Computed values

## β-FeMoO4 in C2/m
r2SCAN+U+rVV10 results
calculated smallest valence-to-conduction band separation at the same k-point: 1.72 eV

## silver vanadium fluoride (Ag₆VF₁₂) in P1̄
r2SCANh results
site magnetic moment (max.): 0.78 μ_B
volume magnetization μ0M: 0.00 T

## CaSi₇N₁₀ in Pc
r2SCAN meta-GGA results
volumetric mass density: 2.94 g/cm³
E_compound − E_competing phases: 54 meV per atom
cohesive energy per atom: 5.87 eV/atom

## TaGe2 in P6222
DFT (PBEsol) results
volume: 15.8 Å^3/atom
experiment: volume = 15.79 Å³/atom (diffraction)

## CaTi3O7 in Pnma
r2SCAN+DMFT at 600 K results
proportion of the DMFT states at the poorer bandgap edge belonging to one kind of magnetic ion: 0.00 %

## niobium copper germanide (NbCuGe) in P4/nmm
r2SCAN meta-GGA results
modulus of rigidity: 83 GPa
elastic modulus (E): 216 GPa

## copper gallium sulfide (Cu₂GaS₃) in Cc
r2SCAN meta-GGA results
volumetric mass density: 4.46 g/cm³
E_compound − E_competing phases: -4 meV per atom
cohesive energy per atom: 3.83 eV/atom
N(EF): 0.50 per eV per atom

## zirconium nickel arsenide (ZrNi₄As₂) in P4₂/mnm, (201) facet
r2SCAN meta-GGA results
E_surf: 1.63 J m-2

## scheelite-type CaMoO₄
r2SCAN+rVV10 results
K0: 90 GPa
experiment: bulk modulus = 81.5 GPa (scheelite, 298 K, isothermal, K' fixed at 4, high-pressure X-ray diffraction)

## gallium aluminum telluride (Ga₂AlTe₃) in C2/m
HSE06 hybrid DFT results
calculated smallest valence-to-conduction band separation at the same k-point: 1.97 eV

## SrGdNiO4 in I4mm
r2SCAN meta-GGA results
volumetric mass density: 7.13 g/cm³
E_compound − E_competing phases: 12 meV per atom
cohesive energy per atom: 5.74 eV/atom
N(EF): 0.08 per eV per atom

## Li₅Ni₂CoMn₂O₁₀ in P1
r2SCAN+U results
magnetic moment per atom: 0.00 μB/atom

## hafnium molybdenum carbide (Hf₂Mo₂C₃) in R3̄m
r2SCAN meta-GGA results
K0: 263 GPa

## aluminum vanadium oxide (AlVO₃) in R3c
r2SCAN+U results
volumetric mass density: 4.48 g/cm³
E_compound − E_competing phases: 42 meV per atom

## Mo2MnB2 in P4/mbm, double counting: fixed, kelvin: 600
r2SCAN+DMFT at 600 K with a fixed double counting, paramagnetic results
DMFT spectral gap in the paramagnetic state: 0.0 eV
largest instantaneous local magnetic moment along one axis from DMFT: 2.51 μ_B

## intermetallic Ti₃NbAl₂(112̄1) in P3̄m1
r2SCAN meta-GGA results
work function Φ: 3.88 eV

## gallium titanium oxide (Ga₄TiO₈) in C2/m
HSE06 hybrid DFT results
volume: 11.2 Å^3/atom

## hafnium cobalt silicide (Hf₃Co₄Si₄) in Immm, spin-paired calculation
r2SCAN meta-GGA results
K0: 200 GPa

## Ta3Fe7NiPt in P3m1
r2SCAN meta-GGA results
calculated band-gap energy: 0.00 eV

## Ba2MnF6 in P-3m1, (01-11) surface
r2SCAN+U results
E_vac − E_VBM: 5.32 eV

## RaSbO₂Br in Cmcm
r2SCAN+rVV10 results
K0: 43 GPa

## potassium bismuth fluoride (K₂BiF₅) in Pnma, (011) facet
r2SCAN+rVV10 results
E_surf: 0.36 J m-2

## manganese indium carbide (Mn₃InC) in Pm3̄m
r2SCAN meta-GGA results
heat of formation: -0.11 eV/atom

## magnesium tungsten nitride (Mg₃WN₄) in Pmn2₁
AFQMC on cohesion (with the RPA's size correction) results
E_coh (AFQMC): 5.144 eV/atom
relative correlation contribution to the cohesive energy: 47 %

## intermetallic Fe₅Ni₇(312) in C2/m
r2SCAN meta-GGA results
work function Φ: 4.96 eV

## magnesium mercury cadmium sulfide (MgHgCd₂S₄) in I4̄2m
HSE06 hybrid DFT results
calculated band-gap energy: 2.21 eV

## yttrium manganese iron oxide (Y₂MnFeO₆) in P2₁/c
HSE06 hybrid DFT results
calculated band-gap energy: 2.21 eV

## Ga₂Si₂O₇ in C2/c
G₀W₀@r2SCAN (with r2SCAN's spin-orbit coupling added) results
calculated lowest direct G₀W₀ quasiparticle gap including SOC: 7.25 eV
calculated G₀W₀+SOC gap difference Eg(direct) − Eg(fundamental): 0.00 eV

## Ba3Zn8 in Immm
r2SCAN meta-GGA results
K0: 37 GPa

## zinc nickel oxide (ZnNi₉O₁₀) in P1̄
HSE06 hybrid DFT results
magnetic moment per atom: 0.10 μB/atom

## HfP₂S₆ in Fdd2
r2SCAN meta-GGA results
magnetic moment per atom: 0.00 μB/atom

## palladium silicide (Pd₃Si) in Pnma, temperature: 300
a constant relaxation time in r2SCAN with spin-orbit coupling results
S (undoped, T = 300 K): -7 μV K⁻¹